Simulation summary

Q: What does HSE06 give for In2Ga3BAs6 [Pm]?
A: The calculated band gap E_g is 0.6 eV.

Q: What does HSE06 give for TlHCl2 [P21/m, #11]?
A: The calculated band gap E_g is 4.4 eV.

Q: What does HSE06 give for SrAl2O4 [C2, #5]?
A: The calculated band gap E_g is 5.9 eV.
Experimentally, SrAl2O4 (P21) has a band gap of 6.5 eV.

Task: estimate the LDA result for KHSe3 [P-1, #2].
Answer: calculated band gap E_g 0.6 eV